DFT results

Crystal & Space group & System & experimental value & Functional & Remark & Cell volume per atom [Å³/atom] \\
\hline
trigonal SnSeTe & P3m1, No. 156 & - & - & rev-vdW-DF2 & doubtful: it relaxed to a cell whose proportions differ from the given one's by over 8% & 29.0 \\
hexagonal ordered W0.5Mo0.5Se2 & P-6m2, No. 187 & - & - & DFT (LDA) & - & 19.6 \\
orthorhombic Ni3AgAl4 & Cmmm, No. 65 & -0.75% biaxial strain in the (001) plane & - & DFT-PBEsol & - & 12.6 \\
trigonal Ba3SrTa2O9 & P-3m1, No. 164 & - & Ba3SrTa2O9 (P63/mmc): volume = 16.34 Å³/atom (diffraction) & MACE-MPA-0 (machine-learned potential) & - & 16.1 \\
orthorhombic TiTaCo3Al3 & Pmm2, No. 25 & at 6 GPa & - & DFT (r2SCAN) & - & 13.0 \\
CrMoO6 & P21/m & -2.25% biaxial strain in the (001) plane & - & rev-vdW-DF2 & - & 12.2 \\
tetragonal PbAs2Ta2O9 & I4/mmm, No. 139 & - & - & DFT-PBE & - & 13.0 \\
rocksalt KI & - & - & volume = 43.78 Å³/atom (diffraction) & DFT (r2SCAN) & - & 44.6 \\
rhombohedral CoNi2Cu2 & R-3m, No. 166 & -0.5% biaxial strain in the (0001) plane & - & PET-OMat-S (machine-learned potential) & - & 11.1 \\
CsH2PO3Te & Cm & - & - & DFT-PBEsol & - & 18.9 \\
Mg2MnGaO5 & Ima2 & - & - & PBE+U & - & 10.8 \\
tetragonal SrCaZr2O6 & P4/mmm, No. 123 & - & - & MACE-MPA-0 (machine-learned potential) & - & 14.6 \\
rhombohedral NaAu4Bi2 & R-3m, No. 166 & - & - & DFT-PBEsol & - & 22.6 \\
tetragonal CsMn2P2 & I4/mmm, No. 139 & spins ferromagnetic & CsMn2P2 (I4/mmm): volume = 23.87 Å³/atom (diffraction) & DFT-PBEsol & - & 20.4 \\
orthorhombic AgNO2 & Imm2, No. 44 & - & volume = 14.10 Å³/atom (diffraction) & rev-vdW-DF2 & - & 13.4 \\
tetragonal CsAgF3 & I4/mcm, No. 140 & -1.2% biaxial strain in the (100) plane & unstrained CsAgF3 (I4/mcm): volume = 17.94 Å³/atom (diffraction) & DFT (r2SCAN) & - & 17.3 \\
orthorhombic TaNbAsP & Imm2, No. 44 & -1% biaxial strain in the (001) plane & - & PET-MAD-S 1.6 (machine-learned potential) & - & 16.5 \\
beta-Er2Si2O7 & - & - & Er2Si2O7 (P21/c): volume = 12.69 Å³/atom (diffraction) & DFT-PBEsol & - & 12.8 \\
monoclinic Bi3InSeTe5 & Cm, No. 8 & - & - & DFT-PBEsol & - & 32.6 \\
trigonal Sc2Ge2Te5 & P-3m1, No. 164 & -2.25% biaxial strain in the (0001) plane & - & rev-vdW-DF2 & - & 27.7 \\
tetragonal Re3Mn3In2C2 & P4mm, No. 99 & -0.5% biaxial strain in the (110) plane & - & DFT-PBEsol & not the ground state & 13.0 \\
hexagonal LaRu3Pb2 & P6/mmm, No. 191 & at 1.5 GPa & - & DFT-PBEsol & - & 20.3 \\
cubic NaSr4V3O12 & Im-3m, No. 229 & - & - & PBE+U & - & 12.4 \\
delafossite AgTaN2 & R-3m, No. 166 & -1% biaxial strain in the (0001) plane & - & DFT (r2SCAN) & - & 13.3 \\
tetragonal HfZrTiSiO8 & I-4m2, No. 119 & -1% biaxial strain in the (110) plane & - & MACE-MPA-0 (machine-learned potential) & - & 11.8 \\
cubic BiTe & Fm-3m, No. 225 & - & volume = 33.85 Å³/atom (diffraction) & DFT-PBEsol & - & 32.7 \\
trigonal Ga3Sc2InN6 & P3m1, No. 156 & - & - & PET-OMat-S+D3(BJ) (machine-learned potential) & - & 10.6 \\
tetragonal Hf2GeSiO8 & I-4, No. 82 & -1.5% uniaxial strain along [100] & - & DFT-PBEsol & - & 9.9 \\
c-BP & - & +2.25% biaxial strain in the (001) plane & unstrained BP (F-43m): volume = 11.68 Å³/atom (diffraction) & PET-OMat-S (machine-learned potential) & - & 12.2 \\
orthorhombic RuV2WO10 & Pmn21, No. 31 & +3% biaxial strain in the (001) plane & - & DFT-PBE & - & 16.3 \\
trigonal TiNb2MoN4 & P-3m1, No. 164 & -1.5% biaxial strain in the (0001) plane & - & DFT-PBEsol & - & 9.9 \\
tetragonal GeBiSbTe4 & I-4m2, No. 119 & - & - & MACE-MPA-0 (machine-learned potential) & - & 32.9 \\